Sr3CaV2O9 (space group #190) / PBE+U / volume 14.0 Å³/atom
TaN (space group P63/mmc) / DFT (PBE) / density 15.08 g/cm³ / mean distance to the nearest neighbour 2.217 Å / lattice constant a 2.968 Å / lattice constant c 5.630 Å / mean distance from the Ta site to its 6 nearest neighbours 2.217 Å; vs experiment: a = 3.048, c = 4.918 Å (diffraction); TaN (ε, hexagonal, P-62m): density 14.3 g/cm³
HgBeS2 (space group #123) / PET-OMAD-S (machine-learned potential) / lowest optical phonon at the zone centre (negative if imaginary) -340.7 cm⁻¹
PbSnO2 (space group #129), -0.8% isotropic strain within the (001) plane / r2SCAN meta-GGA / calculated band gap 0.84 eV
LiAlPCl (space group R3m) / PET-OMAD-S (machine-learned potential) / lowest optical phonon at the zone centre (negative if imaginary) -67.41 cm⁻¹
vacancy-ordered double perovskite cesium hexachlorotellurate (space group #225), ε = -1.5% along [110], all other strain components zero / DFT (PBEsol) / static permittivity 7.4
TaWCN (space group #160) / DFT (PBE) / density of states within about 0.2 eV of the Fermi level 0.322 states/eV per atom / mean Fermi velocity 6.648 10⁵ m/s
C, sheet, -1% uniaxial strain in its plane, at right angles to a shortest lattice vector / PW91 (remark: doubtful: the k-mesh, or the interpolation on it, may be too coarse) / energy relative to the unstrained cell 2.032 meV/atom / uniaxial stress, positive in tension -2.968 N/m
GeSi5C6 (space group #157), -0.5% isotropic strain within the (10-10) plane / GFN1-xTB (tight binding) / volume 11.4 Å³/atom
Li2VSe2 (space group #115), magnetic moments reversed on every other (001) plane / LAK (remark: doubtful: it includes the strain energy of another functional's geometry) / energy relative to the ferromagnetic start -6.71 meV per V atom
hexagonal-diamond germanium (space group #194), -1% isotropic strain within the (0001) plane / DFT (PBE) / energy relative to the unstrained cell 2.455 meV/atom / mean in-plane stress, positive in tension -1.638 GPa
erbium orthoniobate (ErNbO4) (space group #65) / PBE0 / net moment 0.50 μB/atom
Hf5Se7Te3 (space group #156), +1.12% shear deformation between [11-20] and [0001] / vdW-DF-cx / density of states within about 0.4 eV of the Fermi level 0.176 states/eV per atom
Cs2SnGeBr6 (space group P4/m) / r2SCAN meta-GGA / hole mass (harmonic mean over directions) 0.047 m_e
ScPb2PS6 (space group #225), under 2 GPa / optB86b-vdW / density of states within about 0.2 eV of the Fermi level 0.449 states/eV per atom
WAg3 (space group #139) / SevenNet-l3i5 (machine-learned potential) / bulk modulus 133 GPa
AlB4As5 (space group R3m) / PET-MAD-S 1.6 (machine-learned potential) / elastic constant C44 77.83 GPa
ScIn2GaO6 (space group #146) / SevenNet-l3i5 (machine-learned potential) / volume 12.1 Å³/atom
SnGe2Te3 (space group #12) / HSE06@PBE / calculated band gap 0.59 eV
Ru4Pb3Si (space group #146), lattice parameters set to Ru4Ge3Si values / r2SCAN meta-GGA / mean distance to the nearest neighbour 2.441 Å / mean distance from the Pb site to its 13 nearest neighbours 2.780 Å
GeSiO4 (space group #109) / DFT-LDA / calculated smallest direct gap 3.299 eV
SrSc2NbO6 (space group #155) / r2SCAN meta-GGA / density of states within about 0.2 eV of the Fermi level 0.419 states/eV per atom
Ge3Si (space group #115) / PET-OMAD-S (machine-learned potential) / energy of formation 0.01 eV/atom
B3PSb2 (space group #156), +1% isotropic strain within the (0001) plane / HSE06+D3(BJ) / calculated smallest direct gap 1.508 eV
yttrium chromate(V) (YCrO4) (space group #88), +2% isotropic strain within the (001) plane / PW91 / density of states within about 0.4 eV of the Fermi level 0.354 states/eV per atom / spin polarisation near the Fermi level 94.30 % / largest spin moment on one atom 0.915 μB
YTlOSe (space group Pmm2), +1.6% biaxial strain in the (010) plane, other dimensions held / DFT (PBE) / mean electron mass 0.48 m_e
RuCoPtNi (space group #47) / rev-vdW-DF2 / net moment 0.57 μB/atom
Sr2HfNbO6 (space group #123) / DFT (PBEsol) / energy of formation -3.19 eV/atom
wurtzite BP (space group P63mc) / DFT-LDA / elastic Debye temperature 1081 K; vs experiment: BP (F-43m): Debye temperature 985 K
cinnabar mercuric telluride, +1% isotropic strain within the (0001) plane / DFT (PBE) / lowest optical phonon at the zone centre (negative if imaginary) 17.04 cm⁻¹
rock-salt lithium fluoride, under 5 GPa / DFT (PBEsol) (remark: doubtful) / hole mass (harmonic mean over directions) 2.229 m_e
PbSi3C2Ge2 (space group #156) / r2SCAN meta-GGA / density of states within about 0.2 eV of the Fermi level 0.167 states/eV per atom